La3Au3Sb4 (space group I-43d) was studied in r²SCAN+D4, where its volume equals 26 Å^3/atom.
MnIrCoAl (space group P4/nmm) (+2.4% uniaxial strain along [001]) was studied in DFT-r2SCAN, where its volume equals 13 Å^3/atom.
Bi3SbSeTe5 (space group R3m, no. 160) was studied in MACE-MPA-0+D3(BJ) (machine-learned potential), where its volume equals 32 Å^3/atom.
Within MS-PBEl, PdPb4 (space group Ccce) is found to have a volume of 27 Å^3/atom.
As4PbS8 (space group F-43m, no. 216) (at 4.5 GPa) was studied in PET-OMAD-S (machine-learned potential), where its volume equals 21 Å^3/atom.
the Au-Ag compound AuAg4 (space group I4/mmm, no. 139) was studied in HSE12s, where its volume equals 18 Å^3/atom.
GeSeO (space group P3_1, no. 144) was studied in DFT (LDA), where its volume equals 20 Å^3/atom.
titanium sulfide (TiS) (space group P-6m2, no. 187) was studied in GFN1-xTB (tight binding), where its volume equals 16 Å^3/atom. Experiment gives TiS (R-3m) a volume of 14.86 Å³/atom (diffraction).
niobium carbide (Nb2C) (space group P-3m1, no. 164) (+1% biaxial strain in the (11-20) plane) was studied in DFT-PBEsol, where its volume equals 14 Å^3/atom.
Within rigid-ion Morse (force field), bronze-phase TiO2 (+0.5% uniaxial strain along [100]) (remark: doubtful: it relaxed to a cell whose proportions differ from the given one's by over 8%) is found to have a volume of 12 Å^3/atom. Measurements on unstrained TiO2 (P42/mnm) find a volume of 10.40 Å³/atom (diffraction).
Within PET-MAD-S 1.6+D3(BJ) (machine-learned potential), cadmium mercury zinc sulfide (Cd3Hg2Zn3S8) (space group P3m1, no. 156) is found to have a volume of 23 Å^3/atom.
cesium tantalum iodide (CsTaI6) (space group C2/m, no. 12) was studied in vdW-DF-C09, where its volume equals 41 Å^3/atom.
Within MACE-MPA-0 (machine-learned potential), zinc tin selenide (ZnSnSe3) (space group R-3, no. 148) is found to have a volume of 27 Å^3/atom.
Ta5CN4 (space group R-3m, no. 166) (at 6 GPa) was studied in DFT-PBEsol, where its volume equals 10 Å^3/atom.
Within rev-vdW-DF2, Ge2TeSe6 (space group P-31m, no. 162) is found to have a volume of 25 Å^3/atom.
the Mg-Zr-Sc compound Mg2Zr2Sc (space group I4/mmm, no. 139) was studied in DFT (LDA), where its volume equals 21 Å^3/atom.
Hg2SO4 (space group P2/c) (+2.4% biaxial strain in the (001) plane) was studied in r²SCAN+D3(BJ), where its volume equals 17 Å^3/atom. As measured, unstrained Hg2SO4 (P2/c) has a volume of 16.61 Å³/atom (diffraction).
cesium rhodium nickel sulfide (Cs2Rh2NiS4) (space group Cmme, no. 67) was studied in DFT-PBEsol, where its volume equals 24 Å^3/atom.
Within PET-OMat-S (machine-learned potential), ScCrC2 (space group P4/nmm) is found to have a volume of 11 Å^3/atom.
gallium aluminum arsenide (Ga3Al5As8) (space group Cm, no. 8) (Cm order with 50% unlike pairs) was studied in DFT-PBEsol, where its volume equals 23 Å^3/atom.
Within DFT-r2SCAN, the W-Mo compound WMo (space group Cmm2, no. 35) (+1% biaxial strain in the (001) plane) is found to have a volume of 16 Å^3/atom.
Within DFT (LDA), UPt2Al3 (space group P6/mmm) (remark: not the ground state) is found to have a volume of 17 Å^3/atom.
tungsten selenide (WSe2) (space group P2_1/m, no. 11) was studied in rev-vdW-DF2, where its volume equals 22 Å^3/atom. In experiments on WSe2 (P63/mmc), the volume is 20.26 Å³/atom (diffraction).
Ni5CuSi4 (space group P4/mmm) was studied in DFT-PBEsol, where its volume equals 11 Å^3/atom.
CsCl-type MnPd (+2.4% biaxial strain in the (001) plane) was studied in PET-OMat-S (machine-learned potential) (remark: not the ground state), where its volume equals 15 Å^3/atom. In the lab, unstrained MnPd (Pm-3m) shows a volume of 15.63 Å³/atom (diffraction).
the Mg-Rh-Ni-In compound MgRhNiIn (space group F-43m, no. 216) was studied in r²SCAN-L, where its volume equals 15 Å^3/atom.
the Ag-Sn compound Ag5Sn2 (space group P-1, no. 2) was studied in DFT-PBEsol, where its volume equals 19 Å^3/atom.
α-Mg (+1% biaxial strain in the (0001) plane) was studied in PET-OMat-S (machine-learned potential), where its volume equals 23 Å^3/atom. As measured, unstrained Mg (P63/mmc) has a volume of 23.79 Å³/atom (diffraction).
the Cu-Ni-Al compound CuNiAl12 (space group R-3, no. 148) was studied in EAM (force field), where its volume equals 16 Å^3/atom.
Cr4GaTe4Se4 (space group F-43m, no. 216) was studied in MS1 (remark: doubtful: the run may have ended in a false, metastable or unconverged electronic or spin state), where its volume equals 22 Å^3/atom.
Within rev-vdW-DF2, iridium oxide (IrO2) (space group R-3m, no. 166) is found to have a volume of 12 Å^3/atom. As measured, IrO2 (P42/mnm) has a volume of 10.68 Å³/atom (diffraction).
Within rVV10, C20H12Cl2N4O4 (space group Cc, no. 9) is found to have a volume of 11 Å^3/atom.